DFT results

According to r2SCAN+rVV10 shifted to the HSE06 gap, NaSr3Cl7 in Cmcm has a refractive index n along [100] at λ = 589 nm of 1.66, a n (E ∥ b, λ = 589 nm) of 1.67 and a refractive index along the c axis at 589 nm of 1.67.
At the r2SCAN + SOC level, K2Nb3Cl9 in C2/m shows a r2SCAN+SOC band gap of 1.16 eV.
According to r2SCAN, Ru in R-3m has a ruthenium 4d occupation number per atom of 7.1 and an occupied Ru 4d band center relative to the Fermi level of -3.31 eV.
At the r2SCAN level, NpPd2Si2 in I4/mmm shows a neptunium 6d density of states at the Fermi energy per eV per neptunium atom of 0.58, a neptunium 5f density of states at the Fermi energy per eV per neptunium atom of 0.51, a palladium 4d density of states at the Fermi energy per eV per palladium atom of 0.35 and a silicon 3p density of states at the Fermi energy per eV per silicon atom of 0.36.
According to HSE06, Ca2MnRuO6 in P2_1/m has a largest magnitude of the magnetisation integrated over one Mn-centred atomic sphere of 3.30 μB, a largest magnitude of the magnetisation integrated over one Ru-centred atomic sphere of 1.53 μB and a largest magnitude of the magnetisation integrated over one O-centred atomic sphere of 0.14 μB.
At the r2SCAN level, LaMnRuC2 in I-4m2 shows a resistivity–mean free path product along the worst axis of 26.1 ×10⁻¹⁶ Ω m² and a degree of transport spin polarisation of 6 %.
According to r2SCAN, TaW2MnB4 in Pmm2 has a density of states at the Fermi level of 0.29 per eV per atom.
According to r2SCAN, η-carbide-type Ti4Ir2O (remark: metallic, and in good metals electrons carry most of the heat) has a B/G ratio of 2.40, a speed of longitudinal sound waves of 5.86 km/s, a S-wave velocity V_S of 3.03 km/s, a mean sound speed of 3.39 km/s, a θ_D of 419 K and a κ_L,min of 1.1 W m-1 K-1. Measurements on Ti4Ir2O (Fd-3m) find a Debye temperature of 372 K (eta-carbide type, ceramic, calorimetric, heat capacity).
At the r2SCAN+rVV10 level, LiTlHgF4 in P2_1/m shows an electron band mass of 0.76 mₑ.
At the r2SCAN + SOC level, Tl3BiSb2Te6 in C2/m shows a hole-band spin splitting of 0.00 meV, a valence-band spin-splitting coefficient α of 0.00 eV Å, a SOC-induced conduction-band spin splitting of 0.00 meV and a spin-splitting strength α in the conduction band of 0.00 eV Å.
According to r2SCAN, LaIrPtIn5 in Imm2 has an avg. Bader charge (La) of 1.64 e, an avg. Bader charge (Ir) of -1.53 e, an avg. Bader charge (Pt) of -1.47 e and an avg. Bader charge (In) of 0.27 e.
At the r2SCAN+U level, NaAlCrF6 in Imma shows a m_e*[100] of 2.2 mₑ, an effective mass of electrons along the crystallographic c axis of 3.7 mₑ and an electron effective mass along b of 6.0 mₑ.
According to r2SCAN+rVV10, Rb2ScGaI6 in R-3 has an avg. Bader charge (Rb) of 0.86 e, an avg. Bader charge (Sc) of 1.80 e, an avg. Bader charge (Ga) of 0.59 e and an avg. Bader charge (I) of -0.68 e.
According to r2SCAN, Cs2BaSrF6 in P2_1/c has an E_above_hull of 39 meV atom⁻¹, an E_coh of 4.68 eV/atom and a D_calc of 4.36 g/cm^3.
At the r2SCAN+rVV10 level, PdPt3In2Te6 in P-3m1 shows a density of states at the Fermi level of 0.34 per eV per atom.
According to r2SCAN+rVV10 shifted to the HSE06 gap, C24H24B2O6 in P-1 has a refractive index at 589 nm at 46° to the c axis of 1.54, an index of refraction at 589 nm along a principal axis tilted 28° from a of 1.84 and a refractive index for 589 nm light polarised at an angle of 36° to the b-axis of 2.12.